Simulation summary

Within PBE0@PBE, the (010) surface of GeSi2N4 (P21/m) (4.4 Å film) is found to have an E_vac − E_VBM of 7.15 eV.
A neutral O vacancy in Y2BiO2 (I4/mmm) (25-atom cell, from the pure elements) was studied in SevenNet-0 (machine-learned potential), where its defect formation enthalpy ΔHf equals 5.62 eV.
the BaSeS (0 1 0) surface (No. 9) (7.4 Å film) was studied in PBE, where its calculated Eg equals 1.08 eV.
Fe_Zn in MgZn2O3 (No. 119) (under -2.4% of biaxial strain in the (001) plane, 1 in 18) was studied in PW91+U, where its total spin magnetic moment of the cell equals 4.062 Bohr magnetons and its max. atomic spin moment ms equals 3.674 Bohr magnetons.
CrPSe4 (No. 12) was studied in LDA, where its max. atomic spin moment ms equals 3.170 Bohr magnetons.
Within PBEsol, Pb_Ga in Cu2GaAlO4 (No. 164) (1 in 4) is found to have a cell parameter a of 2.987 Å, a cell length c of 11.45 Å, an avg. dopant–NN distance (6 neighbors) of 2.214 Å and a volume change per atom of 5.987 %.
A sheet of HfSTe (No. 156) (2 layers) was studied in PBE (remark: doubtful), where its vacuum work function equals 4.91 eV.
Within PBE, Ni2GaAl (No. 123) is found to have a DOS near EF (about ±0.4 eV) of 0.446 states/eV per atom.
the Cs3K2Cl5 (1 1 0) surface (No. 123) (8.6 Å film) was studied in PBE, where its average nearest-neighbor distance ⟨dNN⟩ equals 3.385 Å, its height difference between the highest and lowest nuclei in the film equals 6.085 Å and its smallest interatomic separation equals 3.164 Å.
Within PBE, Ba3SrIn2Ta2O12 (No. 107) is found to have a calculated Eg of 0.84 eV.
Within r²SCAN, hexagonal tantalum diboride is found to have a cell parameter a of 3.090 Å and a cell length c of 3.316 Å. When TaB2 (P6/mmm) is measured, a = 3.088, c = 3.226 Å (hexagonal).
Within PBEsol, As_Ge in Pt2GeSi (No. 11) (25% As) is found to have a DOS near EF (about ±0.4 eV) of 0.324 states/eV per atom.
Ni_Mn in cubic perovskite potassium manganese trifluoride (No. 221) (1 in 8) was studied in r²SCAN, where its total spin magnetic moment of the cell equals 3 Bohr magnetons and its max. atomic spin moment ms equals 4.560 Bohr magnetons.
Within HSE06@PBE, Mg2Zn2SiGeO8 (No. 44) is found to have a calculated Eg of 4.20 eV.
V_O (q = 0) in monoclinic sodium hydroxide (No. 11) (24-atom cell, from the pure elements) was studied in PBEsol, where its defect formation enthalpy ΔHf equals 3.63 eV.
Within WC, α-quartz SiO2 (P3221) (remark: doubtful: it includes the strain energy of another functional's geometry) is found to have an enthalpy of formation of -2.70 eV atom⁻¹. In the lab, it shows a formation enthalpy of -910.9 kJ/mol (298 K, Kubaschewski thermochemical tables).
Si substituting for P in In4As3P (P-43m) (1 in 4) was studied in PBE (remark: doubtful), where its total spin magnetic moment of the cell equals 0.431 Bohr magnetons and its max. atomic spin moment ms equals 0.027 Bohr magnetons.
Within PET-OMat-S (machine-learned potential), the epsilon-dititanium nitride (1 0 0) surface (No. 136) (14.9 Å film) is found to have a surface energy σ of 2.55 J/m^2.
Within PBE, a neutral Mg vacancy in wurtzite MgTe (P63mc) (under -0.75% of biaxial strain in the (0001) plane, 36-atom cell) (remark: doubtful) is found to have a total spin magnetic moment of the cell of 2 Bohr magnetons.
Within PBEsol, P_S (site 5 of 8) in NbWMo2S8 (No. 1) (1 in 24) (remark: doubtful) is found to have a DOS near EF (about ±0.4 eV) of 0.286 states/eV per atom.
orthorhombic magnesium silicon nitride was studied in vdW-DF-C09, where its calculated largest energy gap near the Fermi level equals 4.035 eV and its calculated E_gap (HOMO-LUMO) equals 4.035 eV. Experimentally, it has a band gap of 5.6 eV (X-ray emission and absorption).
the Sn2STe (0 1 0) surface (No. 8) (4.3 Å film) was studied in PBEsol, where its conduction band minimum below the vacuum level equals 3.68 eV.
Within PBEsol, O_C in Nb2CP (No. 194) (1 in 8) is found to have a DOS near EF (about ±0.4 eV) of 0.409 states/eV per atom.
Within PET-MAD-S 1.6 (machine-learned potential), Sn4GeSeTe4 (No. 160) is found to have an enthalpy of formation of -0.24 eV atom⁻¹.
P_C (next to 4 Si) in WSiC2 (No. 156) (1 in 16) was studied in LAK (remark: doubtful: it includes the strain energy of another functional's geometry), where its ΔE_sub equals 0.70 eV.
Within PET-MAD-S 1.6 (machine-learned potential), Zn8Se2TeS5 (Pm) is found to have an incompressibility of 67 GPa.
Within PBEsol, the PdNi3 (1 1 0) surface (No. 47) (8.3 Å film) is found to have an average nearest-neighbor distance ⟨dNN⟩ of 2.440 Å, a height difference between the highest and lowest nuclei in the film of 6.418 Å and a smallest interatomic separation of 2.382 Å.
Within HSE06+D3(BJ), the In2GaSb2As (0 1 0) surface (No. 8) (4.5 Å film) is found to have a calculated Eg of 1.81 eV.
The (110) surface of rock-salt PbSe (Fm-3m) (8.6 Å film) was studied in HSEsol, where its calculated Eg equals 1.59 eV. Experiment gives bulk PbSe (Fm-3m) a band gap of 0.27 eV (approximate).
Sb_Te (site 2 of 2) in Mg2Hg2SeTe3 (No. 25) (16.7% Sb) was studied in rSCAN (remark: doubtful: the moment doesn't fit the electron count, so bands are partly filled on this k-mesh), where its total spin magnetic moment of the cell equals 0.715 Bohr magnetons and its max. atomic spin moment ms equals 0.143 Bohr magnetons.
Within PBEsol, the Mg2SSe (11-20) surface (No. 156) (6.2 Å film) is found to have a conduction band minimum below the vacuum level of 2.94 eV.
Within PBEsol, the Co2NiAl (1 0 0) surface (No. 139) (7.1 Å film) is found to have a DOS near EF (about ±0.2 eV) of 1.368 states/eV per atom, a degree of spin polarisation around EF of -65.71 % and a max. atomic spin moment ms of 1.468 Bohr magnetons.